Task: estimate the DFT (r2SCAN) result for MnAs (space group Fm-3m).
Answer: bulk modulus 82 GPa
In the lab, MnAs (P63/mmc) shows a bulk modulus of 28.8 GPa (single crystal, Reuss value from compliances measured by Dörfler and Bärner).

Q: What does DFT-PBEsol give for monoclinic Mo₂Na₂O₇ (space group C2/m)?
A: The bulk modulus is 39 GPa.

Task: estimate the r2SCAN+rVV10 result for KH2S3 (space group P1).
Answer: bulk modulus 12 GPa

Q: What does DFT (r2SCAN) give for rhombohedral Al₃VZr₂ (space group R3̄m)?
A: The bulk modulus is 119 GPa.

Task: estimate the DFT (r2SCAN) result for triclinic Ga₅Hg₄KSe₆S₆ (space group P1).
Answer: bulk modulus 33 GPa

Q: What does r2SCAN+D4 give for monoclinic Ge₂P₂Se₆ (space group P2₁/c)?
A: The bulk modulus is 18 GPa.

Task: estimate the DFT (r2SCAN) result for tetragonal ordered Co₃Ge₀.₅Si₀.₅ (space group P4/mmm).
Answer: bulk modulus 213 GPa

Q: What does DFT-PBEsol give for Ta2W4Mo3 (space group P4/nmm)?
A: The bulk modulus is 286 GPa.

Q: What does DFT (r2SCAN) give for CrTaO4 (space group P-421m)?
A: The bulk modulus is 236 GPa.
When CrTaO4 (alloy, P42/mnm) is measured, the bulk modulus is 181 GPa.

Q: What does r2SCAN+rVV10 give for trigonal Rh₂Pt₂La₇KTe₆ (space group P3̄m1)?
A: The bulk modulus is 60 GPa.

Task: estimate the r2SCAN+rVV10 result for trigonal Sn₂Cd₃TeI₆Br₂ (space group P3̄m1).
Answer: bulk modulus 20 GPa

Task: estimate the DFT (r2SCAN) result for LiCa2CeSeS3 (space group Amm2).
Answer: bulk modulus 50 GPa

Q: What does DFT (r2SCAN) give for tetragonal Ti₉Si₁₂Se₂S (space group I4̄m2)?
A: The bulk modulus is 122 GPa.

Task: estimate the DFT (r2SCAN) result for Sn3GeMo4O16 (space group Pm).
Answer: bulk modulus 18 GPa

Q: What does DFT-PBEsol give for monoclinic Sr₂Mo₆O₃H₂S₅ (space group P2₁/m)?
A: The bulk modulus is 28 GPa.

Task: estimate the r2SCAN+rVV10 result for tetragonal Al₅BeMg₉Cu₄LiTe₂₀ (space group I4̄).
Answer: bulk modulus 46 GPa

Task: estimate the DFT (r2SCAN) result for Hf5N2 (space group C2/c).
Answer: bulk modulus 174 GPa

Q: What does DFT (r2SCAN) give for monoclinic ordered BeGe₀.₅Si₀.₅N₂ (space group Pc)?
A: The bulk modulus is 217 GPa.

Task: estimate the DFT (r2SCAN) result for Lu2CrO6 (space group C2/c).
Answer: bulk modulus 100 GPa

Task: estimate the DFT (r2SCAN) result for monoclinic Ni₇Pr (space group C2/m).
Answer: bulk modulus 159 GPa

Task: estimate the DFT (r2SCAN) result for tetragonal ThSiS₄ (space group I4₁/acd).
Answer: bulk modulus 48 GPa

Task: estimate the r2SCAN+rVV10 result for monoclinic CsSi₃P₃ (space group C2/m).
Answer: bulk modulus 47 GPa

Task: estimate the DFT (r2SCAN) result for NaTl2Ba(BO3)3 (space group R3).
Answer: bulk modulus 85 GPa

Q: What does DFT (r2SCAN) give for tetragonal InCu₆Ge (space group P4/mmm)?
A: The bulk modulus is 136 GPa.

Task: estimate the r2SCAN+rVV10 result for orthorhombic ZrCuCsTe₃ (space group Cmcm).
Answer: bulk modulus 30 GPa

Q: What does r2SCAN+rVV10 give for monoclinic NbCs₆Sb₃ (space group P2₁/m)?
A: The bulk modulus is 16 GPa.

Q: What does r2SCAN+rVV10 give for Cu2GaBTe4 (space group I-42m)?
A: The bulk modulus is 67 GPa.

Q: What does r2SCAN+rVV10 give for triclinic Sc₈Ba₁₅Li₈KSi₁₆ (space group P1)?
A: The bulk modulus is 37 GPa.

Q: What does DFT (r2SCAN) give for LiGa2Al3O8 (space group P4332)?
A: The bulk modulus is 207 GPa.

Q: What does DFT-PBEsol give for orthorhombic ReTa₂B₂ (space group Pmmn)?
A: The bulk modulus is 321 GPa.

Task: estimate the DFT (r2SCAN) result for tetragonal WTi₄C₄ (space group I4/m).
Answer: bulk modulus 237 GPa

Q: What does DFT (r2SCAN) give for monoclinic Ru₆Ta₆SiTe₂₃ (space group Cm)?
A: The bulk modulus is 26 GPa.